Computed values

Crystal  Space group  Case  experiment  Method  Calculated lowest direct bandgap [eV]
barite-type BaCrO4  -  at the r2SCAN geometry  band gap 2.63 eV  HSE06 with spin-orbit coupling  4.41
perovskite NaMnF3  -  -  -  PBE0  5.79
monoclinic Hg3Se2Br2  C2/m, no. 12  after r2SCAN+rVV10 structural relaxation  band gap 2.22 eV (direct)  G0W0@HSE06  3.07
hexagonal La3CuGeSe7  P6_3, no. 173  after r2SCAN+rVV10 structural relaxation  band gap 2.0 eV (hexagonal, approximate value)  HISS  2.56
chalcopyrite CuGaTe2  -  after r2SCAN+rVV10 structural relaxation  band gap 1.24 eV (300 K, p-type)  CAM-B3LYP  3.70
Li2ZnGe  F-43m  -  -  HSEsol  1.38
cubic NaClO3  -  -  -  BLYP  5.45
orthorhombic NaIn(TeO3)2  Pbca, no. 61  at the r2SCAN geometry  -  TASK  4.38
orthorhombic HgCl2  Pnma, no. 62  -  band gap 4.4 eV  vdW-DF2  2.30
trigonal CaZn2N2  P-3m1, no. 164  at the r2SCAN geometry  band gap 1.8 eV (trigonal P-3m1, powder, 300 K, diffuse reflectance)  DD-RSH-CAM with spin-orbit coupling  2.10
zincite (ZnO)  -  -  band gap 3.2 eV (bulk)  revTPSS  0.61
2-MnP4  -  -  MnP4 (monoclinic 8-layer (8L), C2/c): band gap 0.28 eV (single crystal, thermal gap, twice the resistivity activation energy, resistivity vs temperature)  rev-vdW-DF2  0.60